DFT results

compound & symmetry & case & experimental value & method & remark & average volume per atom [Å³/atom] \\
\hline
Al$_{3}$GaN$_{4}$ & P3m1 & [0001] axis strained uniaxially by -1.2% & - & PBEsol & - & 10.6 \\
zinc-blende gallium nitride & F$\bar{4}$3m & biaxially strained by +3% in the (110) plane & unstrained GaN (P63mc): volume = 11.52 Å³/atom (diffraction) & r²SCAN & - & 12.0 \\
In$_{2}$RaBr$_{6}$ & R3 & - & - & r2SCAN+D3(BJ) & - & 40.0 \\
MoNAs & C2/m & - & - & HSE06 & - & 13.5 \\
bismuth sulfobromide & P2$_{1}$/m & - & BiSBr (Pnma): volume = 26.00 Å³/atom (diffraction) & r2SCAN+D4+SOC & - & 30.6 \\
InTl$_{2}$Na$_{3}$O$_{6}$ & C2/m & - & - & r2SCAN+D3(BJ)-ATM & - & 12.9 \\
MoSi2-type Al$_{2}$Fe & I4/mmm & - & - & PBEsol & - & 12.5 \\
Hf4PtCo & P4/mmm & - & - & PBEsol & - & 18.0 \\
Al$_{4}$YMg & P$\bar{3}$m1 & - & - & r²SCAN & - & 19.2 \\
AgTi$_{2}$B$_{2}$ & Cmmm & - & - & PBEsol & - & 11.6 \\
NiCaC$_{2}$ & Amm2 & - & - & vdW-DF-C09 & - & 12.3 \\
palladosilicide (palladium silicide) & - & - & volume = 13.94 Å³/atom (diffraction) & SevenNet-0 (machine-learned potential) & - & 14.6 \\
Cu$_{3}$AgY$_{2}$ & P4mm & - & - & r²SCAN & - & 18.4 \\
MgZnSe2 & Cm & - & - & HISS & - & 24.4 \\
ZnCdCs$_{2}$F$_{6}$ & Fm$\bar{3}$m & - & - & HSE06 & - & 16.7 \\
CdCs$_{2}$S$_{2}$ & Ibam & biaxially strained by -1.6% in the (010) plane & - & MS1 & - & 35.4 \\
BiOsBa$_{2}$O$_{6}$ & R$\bar{3}$ & [1$\bar{1}$00] axis strained uniaxially by +1.5% & - & SOGGA & not the ground state & 15.1 \\
Sc2SnAs & R-3m & - & - & r²SCAN & - & 22.7 \\
Sn$_{5}$Ge$_{2}$Si$_{3}$ & R3m & pressure: 3 GPa & - & HSE06 & - & 26.6 \\
Ag2CuSnS4 & I-4 & - & - & HSE06 & - & 22.4 \\
Zn$_{2}$PdBaSi & I4mm & - & - & PET-OMat-S (machine-learned potential) & - & 21.3 \\
Sn7C & Cm & - & - & LDA & - & 27.7 \\
GaAsO$_{3}$ & R3m & - & - & HSE06 & - & 12.6 \\
Mo$_{2}$CaO$_{5}$ & P2$_{1}$/m & biaxially strained by +1.5% in the (100) plane & - & PBEsol & doubtful: it relaxed to a cell whose proportions differ from the given one's by over 8% & 12.9 \\